DFT results

Calculations on thenardite-type Cd2SiO4 with r2SCAN yield a B_0 of 130 GPa. Measurements on it find a bulk modulus of 119.2 GPa (single crystal, 298 K, single-crystal X-ray diffraction in a diamond-anvil cell to 9.51 GPa).
With PBE, we obtain for Er (P63/mmc, No. 194) a B_0 of 44 GPa. In the lab, it shows a bulk modulus of 46.4 GPa (hexagonal, single crystal, 173 K, adiabatic, from single-crystal elastic constants, Voigt average).
With BEEF-vdW, under hydrostatic pressure, we obtain for MnWO4 (P2/c) a B_0 of 112 GPa. In experiments on it, the bulk modulus is 131 GPa (single crystal, high-pressure single-crystal diffraction of Macavei and Schulz).
With LDA, Reuss's bound, as under hydrostatic pressure, we obtain for wüstite (FeO) a B_0 of 206 GPa. When it is measured, the bulk modulus is 153 GPa (wüstite, 298 K, isothermal, K' fixed at 4).